According to OFR2, ZrNbW4Cr2N4 (I4mm) (ε_[001] = -1.2%, uniaxial) has a density of states within about 0.4 eV of the Fermi level of 0.356 states/eV per atom.
At the DFT-PBEsol level, rock-salt YN (shear strain of +1.12% between the [001] and [110] directions) shows an energy relative to the unstrained cell of 0.710 meV/atom and a shear stress of 1.416 GPa.
At the DFT-PBEsol level, MgZnSiAl2 (I4mm) shows a calculated band gap of 0.00 eV.
According to r²SCAN+D3(BJ), ZnAl2S4 (P-3m1) has an energy of formation of -1.12 eV/atom.
At the r²SCAN+D3(BJ) level, Sr3Bi2S4Te2 (R-3m) shows an energy of formation of -1.56 eV/atom.
According to DFT-PBEsol, Cu3ClI2 (Imm2) (remark: doubtful) has a mean distance from the Cu site to its first shell of neighbours of 2.337 Å.
At the PET-OMAD-S+D3(BJ) (machine-learned potential) level, Au2HgGeTe2S2 (C2) shows a volume of 23.9 Å³/atom.
According to SOGGA11, SnMoSe3Te (Pm) has a density of states within about 0.2 eV of the Fermi level of 0.537 states/eV per atom.
According to PET-OMat-S (machine-learned potential), Pt3CuZn4 (Cmcm) has an energy of formation of -0.46 eV/atom.
At the MACE-MPA-0 (machine-learned potential) level, Fe7Ni3 (C2/m) shows an energy of formation of 0.03 eV/atom.
At the vdW-DF3-opt1 level, Cs2TeCl4I2 (I4/m) shows a shear modulus (Hill average) of 6.99 GPa, a Young's modulus (Hill average) of 18.35 GPa, an elastic constant C11 of 25.13 GPa, an elastic constant C12 of 10.40 GPa and an elastic constant C13 of 14.34 GPa.
According to PET-OMAD-S+D3(BJ) (machine-learned potential), Sr2CaBr6 (C2/m) (ε_[001] = -0.75%, uniaxial) has an energy relative to the unstrained cell of 0.208 meV/atom and a uniaxial stress, positive in tension of -0.278 GPa.
According to DFT-r2SCAN, Li2CdPbO4 (P2/m) has a volume of 11.6 Å³/atom.
At the r²SCAN+D3(BJ) level, AgSbS16F6 (C2/c) (at 1.5 GPa) (remark: without LO-TO splitting) shows a top optical phonon of 650 cm-1.
According to DFT-r2SCAN, VPd (P4/mmm) (remark: doubtful) has a mean distance to the nearest neighbour of 2.666 Å.
According to PET-MAD-S 1.6 (machine-learned potential), Hf5TaAg2 (P-4m2) (ε_[001] = -2.4%, uniaxial) has an energy relative to the unstrained cell of 7.499 meV/atom and a uniaxial stress, positive in tension of -5.119 GPa.
At the r²SCAN-L level, Co7Ag (Fmm2) (remark: doubtful: it includes the strain energy of another functional's geometry) shows an energy of formation of 0.23 eV/atom.
At the DFT-PBEsol level, AgSnTlS3 (Cmcm) (+1.6% equibiaxial strain in (001), other strain components zero) (remark: doubtful) shows an extinction coefficient at 589 nm of 1.540.
At the r²SCAN+D3(BJ) level, C26H10N4 (P-1) (P = 8 GPa) shows a calculated smallest direct gap of 0.367 eV.
According to rVV10, 1T-NbS2 (P = 2 GPa) has a volume of 19.1 Å³/atom.
According to DFT-PBEsol, Sr3Mg2Ag2Bi4 (P-3m1) (+2.4% equibiaxial strain in (0001), other strain components zero) has an energy relative to the unstrained cell of 12.10 meV/atom and a mean in-plane stress, positive in tension of 2.553 GPa.
According to HSE06+BSE, RbNaPo (P4/nmm) has a median energy of the optical transitions of 3.672 eV.
According to DFT-HSE06, Zr3Ta5Si8 (Pm) (remark: doubtful: it includes the strain energy of another functional's geometry) has an energy of formation of -0.67 eV/atom.
At the rVV10 level, Sn3F8 (P2_1/c) shows a volume of 15.7 Å³/atom.
At the PET-OMAD-S (machine-learned potential) level, Cd4Sb2Se (I4/mmm) (remark: without LO-TO splitting) shows a top optical phonon of 204 cm-1.
According to DFT-PBEsol, Li2NbVSe4 (P-6m2) has a calculated smallest direct gap of 0.547 eV.
At the DFT-HSE06 level, HfCr4Al3 (P4/mmm) (remark: doubtful: it relaxed to a cell whose proportions differ from the given one's by over 8%) shows a calculated band gap of 0.00 eV.
At the r²SCAN+rVV10 level, Ni3AgSn2Sb (Cm) (+3% biaxial strain in the (100) plane, other dimensions held) shows a calculated band gap of 0.00 eV.
According to DFT-PBEsol, cubic BaFeO3 (Pm-3m) (ε_[111] = +1.2%, uniaxial) has a volume of 12.0 Å³/atom. When unstrained BaFeO3 (R3m) is measured, the volume is 13.08 Å³/atom (293 K, diffraction).
According to PET-OMat-S (machine-learned potential), Ni2AgCu5 (C2/m) (ε_[001] = +2%, uniaxial) has an energy relative to the unstrained cell of 2.159 meV/atom and a uniaxial stress, positive in tension of 2.852 GPa.
According to DFT-HSE06, Ta3W3Mo2 (Immm) has a volume of 16.4 Å³/atom.
According to TM, Ta2ZnC (R-3m) has a volume of 14.1 Å³/atom.